DFT results

| formula | space group | system | method | remark | result | experiment |
|---|---|---|---|---|---|---|
| cubic GaCo4Y | F-43m, no. 216 | -3% [001] uniaxial strain, lateral dimensions fixed | HSE06 hybrid DFT | - | DOS within ~0.2 eV of EF 0.341 states/eV per atom; spin polarization near the Fermi level 20.25 %; highest spin moment of any atom 2.023 μB; energy relative to the unstrained structure 4.395 meV per atom; σ (uniaxial, tension positive) -2.835 GPa | unstrained GaCo4Y (alloy, P6/mmm): ordered moment = 1.6 μB (for Co, 2 K, powder neutron diffraction) |
| Fe2P-type dipalladium silicide | - | - | DFT (PBEsol) | - | DOS within ~0.2 eV of EF 0.208 states/eV per atom | - |
| tetragonal ZnSc2Zr3 | P4/mmm, no. 123 | - | r2SCAN meta-GGA | - | DOS within ~0.2 eV of EF 1.177 states/eV per atom | - |
| tetragonal CuMgSi | P4/nmm, no. 129 | - | M06-SX | - | DOS within ~0.2 eV of EF 0.216 states/eV per atom | - |
| trigonal Sn3Ni2 | P-3m1, no. 164 | using the Ni2In3 cell parameters | DFT-LDA | - | DOS within ~0.2 eV of EF 0.505 states/eV per atom | - |
| tetragonal Ga2TiMg | P4/mmm, no. 123 | using the MgZrGa2 cell parameters | DFT (PBEsol) | - | DOS within ~0.2 eV of EF 0.437 states/eV per atom; ⟨vF⟩ 4.852 10⁵ m/s; unscreened plasma energy averaged over polarisation directions 4.555 eV; free-carrier plasma energy in the ab plane 4.401 eV; c-axis Drude plasma frequency 4.850 eV; direction-averaged ρλ 15.19 10⁻¹⁶ Ω m² | - |
| NbGa | Cmcm | - | WC | - | DOS within ~0.2 eV of EF 0.271 states/eV per atom; ⟨vF⟩ 4.421 10⁵ m/s | - |
| tetragonal HfTiSb | I4/mmm, no. 139 | - | vdW-DF3-opt2 | - | DOS within ~0.2 eV of EF 1.012 states/eV per atom | - |
| beta-elemental tin | I41/amd, no. 141 | - | HSE06 hybrid DFT | - | DOS within ~0.2 eV of EF 0.416 states/eV per atom; ⟨vF⟩ 14.22 10⁵ m/s | - |
| Rb2NaCaF6 | Fm-3m | at 3 GPa | DFT (PBEsol) | doubtful: a missing or small moment may come from starting with too little spin, or none | DOS within ~0.2 eV of EF 1.924 states/eV per atom | - |
| tetragonal Ga2CuLaIn | I-4m2, no. 119 | - | AM05 | - | DOS within ~0.2 eV of EF 0.265 states/eV per atom | - |
| SnGe2C2 | Imm2 | - | r2SCAN meta-GGA | - | DOS within ~0.2 eV of EF 0.158 states/eV per atom | - |
| Ba2ZnIn3 | Cm | - | HSE06 hybrid DFT | - | DOS within ~0.2 eV of EF 0.388 states/eV per atom | - |
| orthorhombic Sn2VNb3 | Amm2, no. 38 | - | SCAN+rVV10 | - | DOS within ~0.2 eV of EF 0.468 states/eV per atom | - |
| rhombohedral Sn2NbS6 | R-3, no. 148 | - | r2SCAN+rVV10 | - | DOS within ~0.2 eV of EF 0.251 states/eV per atom | - |
| monoclinic molybdenum diarsenide | C2/m, no. 12 | - | r2SCAN+SOC | - | DOS within ~0.2 eV of EF 0.326 states/eV per atom | - |
| monoclinic SnGe2Pb2 | Cm, no. 8 | - | HSE06 hybrid DFT | - | DOS within ~0.2 eV of EF 0.096 states/eV per atom | - |
| 2H-tantalum disulphide | - | -1.5% equibiaxial strain in (0001) | MS1 | - | DOS within ~0.2 eV of EF 0.724 states/eV per atom | - |
| tetragonal Ta2Ge | I4/mcm, no. 140 | - | rMS-RPBEl | - | DOS within ~0.2 eV of EF 0.574 states/eV per atom | - |
| trigonal AlGa2N2P | P3m1, no. 156 | +1% equibiaxial strain in (11-20) | HSEsol | - | DOS within ~0.2 eV of EF 0.046 states/eV per atom | - |
| hexagonal Ga3Ti4 | P6/mmm, no. 191 | - | DFT-LDA | - | DOS within ~0.2 eV of EF 0.430 states/eV per atom | - |
| cubic Cu7Ir | Fm-3m, no. 225 | - | r2SCAN meta-GGA | - | DOS within ~0.2 eV of EF 0.438 states/eV per atom | - |
| cubic Al2CuNi | Fm-3m, no. 225 | - | DFT-LDA | - | DOS within ~0.2 eV of EF 0.221 states/eV per atom; ⟨vF⟩ 10.45 10⁵ m/s | - |
| orthorhombic Cu3SrO4 | Cmmm, no. 65 | under uniaxial strain of -1.5% in the [010] direction | PBEsol+U | - | DOS within ~0.2 eV of EF 0.237 states/eV per atom; spin polarization near the Fermi level -41.94 %; highest spin moment of any atom 0.545 μB | - |
| WRuIr2 | I-4m2 | - | DFT-LDA | - | DOS within ~0.2 eV of EF 0.750 states/eV per atom; ⟨vF⟩ 4.769 10⁵ m/s | - |
| trigonal SnIn2Rh2 | P-3m1, no. 164 | - | r2SCAN+SOC | - | DOS within ~0.2 eV of EF 0.413 states/eV per atom | - |
| orthorhombic AlTa | Cmmm, no. 65 | - | DFT (PBEsol) | - | DOS within ~0.2 eV of EF 0.362 states/eV per atom; ⟨vF⟩ 5.789 10⁵ m/s; isotropic shear modulus μ (Hill approximation) 69.79 GPa; isotropic Young's modulus in the Voigt–Reuss–Hill (VRH) scheme 183.7 GPa; isotropic Poisson ratio (VRH) 0.316; isotropic aggregate VP 4.962 km s⁻¹ | - |
| orthorhombic CuHf2B2 | Cmmm, no. 65 | - | HSE12s | - | DOS within ~0.2 eV of EF 0.314 states/eV per atom | - |
| rhombohedral MoTa4 | R-3m, no. 166 | under uniaxial strain of +2.25% in the [11-20] direction | HSE06 hybrid DFT | - | DOS within ~0.2 eV of EF 0.849 states/eV per atom; energy relative to the unstrained structure 5.043 meV per atom; σ (uniaxial, tension positive) 4.273 GPa | - |
| tetragonal GaInAsSb | P4mm, no. 99 | - | HISS+SOC | - | DOS within ~0.2 eV of EF 0.284 states/eV per atom; ⟨vF⟩ 9.651 10⁵ m/s | - |
| Mg3Sc2Au2Zn | P-4m2 | - | DFT (PBEsol) | - | DOS within ~0.2 eV of EF 0.500 states/eV per atom; isotropic shear modulus μ (Hill approximation) 37.97 GPa; isotropic Young's modulus in the Voigt–Reuss–Hill (VRH) scheme 98.56 GPa; c11 151.6 GPa; c12 23.53 GPa; c13 70.13 GPa | - |
| trigonal Ga2CuPd2Y | P-3m1, no. 164 | - | HSE06 hybrid DFT | - | DOS within ~0.2 eV of EF 0.355 states/eV per atom | - |